DFT results

compound	symmetry	case	measured	method	remark	result
ordered InSe₀.₅S₀.₅	#187	-	-	PET-OMat-S+D3(BJ) (machine-learned potential)	without LO-TO splitting	highest optical phonon frequency at Γ 269 cm-1
GaO₆Sr₂Ta	#87	+1% (001) biaxial strain	-	GGA-PBE	without LO-TO splitting	highest optical phonon frequency at Γ 800 cm-1
MoP	#109	-	-	GGA-PBEsol	-	formation energy from the elements -0.71 eV atom⁻¹
ZrC	P63mc	-	-	HSE06@PBE	-	computed minimum direct band gap 1.379 eV
O₈Si₃Ti	#65	-2.4% (100) biaxial strain	-	PET-OMAD-S (machine-learned potential)	-	strain energy 21.47 meV per atom; mean in-plane stress (negative in compression) -17.76 GPa
MgHgSeTe	Pmm2	-	-	GGA-PBEsol	-	computed minimum direct band gap 0.279 eV
Mo₃Se₈Ti	#187	-	-	rVV10	-	theoretical density 6.180 g/cc; average distance from each atom to its closest neighbor 2.575 Å; length of lattice vector a 3.397 Å; c-axis lattice parameter 26.01 Å; average of the 3 shortest interatomic distances from the Se site 2.575 Å
As₂Ga₂InSb	#119	+1.2% shear deformation between [110] and [001]	-	PET-OMat-S (machine-learned potential)	-	strain energy 0.447 meV per atom; shear stress 0.436 GPa
LiO₆RbTa₂	#225	pressurized to 5 GPa	-	GGA-PBEsol	-	CBM effective mass 0.38 mₑ
HfO₄V	#31	-	-	PBE+U	-	largest atomic spin magnetic moment 1.011 μB
demicheleite-(Br) (BiBrS)	-	-	volume = 26.00 Å³/atom (diffraction)	r2SCAN+D4	-	cell volume per atom 27.7 A^3/atom
CuAsCl4	C2/m	-	-	LDA	doubtful: the gap is so narrow that the bands may be inverted	hole effective mass (harmonic mean over directions) 1.660 mₑ